{"compound": "monoclinic Cr2NiIr2", "space_group": "No. 12", "method": "r2SCAN", "Neel temperature [K]": 423, "mean field temperature [K]": 602, "Curie Weiss temperature [K]": -910, "magnon bandwidth [meV]": 224, "fastest magnon speed [km/s]": 96, "slowest magnon speed [km/s]": 67}
{"compound": "orthorhombic MnMoN2", "space_group": "No. 57", "method": "r2SCAN", "Neel temperature [K]": 335}
{"compound": "PdSbO4", "space_group": "Cmmm", "method": "r2SCAN", "Neel temperature [K]": 169}
{"compound": "MnAlGe", "space_group": "Pnma", "method": "r2SCAN", "Neel temperature [K]": 739, "Curie Weiss temperature [K]": -46, "slowest magnon speed [km/s]": 53}
{"compound": "BaV2P2", "space_group": "I4/mmm", "method": "r2SCAN", "Neel temperature [K]": 233, "fastest magnon speed [km/s]": 110}
{"compound": "monoclinic Ca2Tc3O8", "space_group": "No. 12", "method": "r2SCAN", "Neel temperature [K]": 78, "mean field temperature [K]": 789, "Curie Weiss temperature [K]": -455, "magnon bandwidth [meV]": 118, "fastest magnon speed [km/s]": 16, "slowest magnon speed [km/s]": 0.16}
{"compound": "tetragonal EuPdGe3", "space_group": "No. 107", "method": "r2SCAN+U", "Neel temperature [K]": 10, "mean field temperature [K]": 11, "Curie Weiss temperature [K]": -17, "magnon bandwidth [meV]": 0.99, "experiment": "Néel temperature = 12.2 K (by Mössbauer spectroscopy, on a powder)"}
{"compound": "cubic MoCr4Ir", "space_group": "No. 216", "method": "r2SCAN", "remark": "The state that began with all its spins parallel has lost its moments, and lies 1.9 meV per spin above this order in r2SCAN, which is far less than parallel spins do in the model. So its spins don't follow the model, and none of these values can be relied on", "Neel temperature [K]": 55, "mean field temperature [K]": 115, "Curie Weiss temperature [K]": -210}
{"compound": "monoclinic Fe2VSe3", "space_group": "No. 11", "method": "r2SCAN", "Neel temperature [K]": 472, "Curie Weiss temperature [K]": -593, "fastest magnon speed [km/s]": 34, "slowest magnon speed [km/s]": 0.84}
{"compound": "tetragonal Ti4NiAu", "space_group": "No. 123", "method": "r2SCAN", "Neel temperature [K]": 40, "mean field temperature [K]": 60}
{"compound": "tetragonal SrGdCrO4", "space_group": "No. 107", "method": "r2SCAN", "Neel temperature [K]": 150, "slowest magnon speed [km/s]": 0.04}
{"compound": "Sr2MnZrSe5", "space_group": "Cmc21", "method": "r2SCAN", "Neel temperature [K]": 30, "slowest magnon speed [km/s]": 0.32}
{"compound": "LaMnInSe3", "space_group": "P21/m", "method": "r2SCAN", "Neel temperature [K]": 60, "magnon bandwidth [meV]": 38}
{"compound": "Sr3Mn2ZrO9", "space_group": "P-3m1", "method": "r2SCAN", "Neel temperature [K]": 98, "mean field temperature [K]": 184, "magnon bandwidth [meV]": 28, "slowest magnon speed [km/s]": 9.2}
{"compound": "monoclinic Mn2TiS4", "space_group": "No. 12", "method": "r2SCAN", "Neel temperature [K]": 68, "mean field temperature [K]": 170, "magnon bandwidth [meV]": 19}
{"compound": "orthorhombic YMoO3", "space_group": "No. 62", "method": "r2SCAN", "Neel temperature [K]": 297, "mean field temperature [K]": 425, "Curie Weiss temperature [K]": -413, "magnon bandwidth [meV]": 83, "fastest magnon speed [km/s]": 33, "slowest magnon speed [km/s]": 20}
{"compound": "GdZnSbO", "space_group": "P4/nmm", "method": "r2SCAN", "Neel temperature [K]": 2.9}
{"compound": "tetragonal Nb6MnFe", "space_group": "No. 139", "method": "r2SCAN", "Neel temperature [K]": 679, "mean field temperature [K]": 930, "Curie Weiss temperature [K]": 609, "magnon bandwidth [meV]": 335, "fastest magnon speed [km/s]": 34}
{"compound": "tetragonal Mo4Cr", "space_group": "No. 87", "method": "r2SCAN", "Neel temperature [K]": 781, "mean field temperature [K]": 851, "Curie Weiss temperature [K]": 47, "magnon bandwidth [meV]": 717}
{"compound": "tetragonal Y2Co2B2CN", "space_group": "No. 99", "method": "r2SCAN", "Neel temperature [K]": 248, "fastest magnon speed [km/s]": 59}
{"compound": "inverse trirutile Cr2TeO6", "method": "r2SCAN", "Neel temperature [K]": 77, "mean field temperature [K]": 123, "Curie Weiss temperature [K]": -153, "magnon bandwidth [meV]": 23, "fastest magnon speed [km/s]": 8.6, "slowest magnon speed [km/s]": 5.5, "experiment": "Néel temperature = 93 K (roughly)"}
{"compound": "monoclinic Eu2LuNbO6", "space_group": "No. 14", "method": "r2SCAN+U", "Neel temperature [K]": 5.7, "mean field temperature [K]": 6.7, "Curie Weiss temperature [K]": 1.1, "fastest magnon speed [km/s]": 0.16}
{"compound": "tetragonal TiVCr", "space_group": "No. 107", "method": "r2SCAN", "Neel temperature [K]": 879, "mean field temperature [K]": 1450, "Curie Weiss temperature [K]": -2260, "magnon bandwidth [meV]": 522, "fastest magnon speed [km/s]": 120, "slowest magnon speed [km/s]": 100}
{"compound": "cubic MgHfCo2", "space_group": "No. 225", "method": "r2SCAN", "Neel temperature [K]": 503, "mean field temperature [K]": 608, "magnon bandwidth [meV]": 784, "fastest magnon speed [km/s]": 260, "slowest magnon speed [km/s]": 200}